1. hexagonal ordered Ti2Ga0.5In0.5 (P-6m2): PBEsol (remark: without LO-TO splitting) highest Γ-point phonon frequency 298 1/cm
2. rhombohedral ordered Si0.2Ge0.8 (R3m): PBEsol (remark: without LO-TO splitting) highest Γ-point phonon frequency 395 1/cm
3. Cs2Na3AgF6 (C2): r²SCAN (remark: without LO-TO splitting) highest Γ-point phonon frequency 348 1/cm
4. hexagonal Cd2MnS3 (P63mc): PET-OMat-S (machine-learned potential) (remark: not the ground state; without LO-TO splitting) highest Γ-point phonon frequency 307 1/cm
5. Cd2ZnS3 (P63mc): PET-OMat-S (machine-learned potential) (remark: without LO-TO splitting) highest Γ-point phonon frequency 312 1/cm
6. monoclinic Zr6Al2GaC3 (C2/m), -3% biaxial strain in the (001) plane, other dimensions held: PBEsol (remark: without LO-TO splitting) highest Γ-point phonon frequency 636 1/cm
7. hexagonal CaO (P63/mmc): rigid-ion Morse (force field) (remark: without LO-TO splitting) highest Γ-point phonon frequency 509 1/cm; vs lab value: CaO (Fm-3m): highest zone-centre phonon 311 cm⁻¹
8. Zr2TiAg (P4/mmm): HSE06 (remark: without LO-TO splitting) highest Γ-point phonon frequency 250 1/cm
9. tetragonal Fe4Ir (I4/m), +3% uniaxial strain along [110]: r²SCAN (remark: without LO-TO splitting) highest Γ-point phonon frequency 300 1/cm
10. tetragonal ScPt2Ag (P4/mmm): PET-OMAD-S (machine-learned potential) (remark: without LO-TO splitting) highest Γ-point phonon frequency 248 1/cm
11. rhombohedral Ni4Ag (R-3m): EAM (force field) (remark: without LO-TO splitting) highest Γ-point phonon frequency 291 1/cm
12. cubic Ca6ZrS8 (Fm-3m): r²SCAN (remark: without LO-TO splitting) highest Γ-point phonon frequency 304 1/cm
13. trigonal MoSnSSe3 (P3m1), at 1.5 GPa: r2SCAN+rVV10 (remark: without LO-TO splitting) highest Γ-point phonon frequency 320 1/cm
14. cubic MnRh2Sb (Fm-3m), on the lattice of MnCo2Sb: SevenNet-l3i5 (machine-learned potential) (remark: without LO-TO splitting) highest Γ-point phonon frequency 262 1/cm
15. TaNi2Si2 (I4/mmm): SG4 (remark: without LO-TO splitting) highest Γ-point phonon frequency 567 1/cm
16. orthorhombic InGaS3 (Cmc21), -3% uniaxial strain along [100]: rVV10 (remark: without LO-TO splitting) highest Γ-point phonon frequency 361 1/cm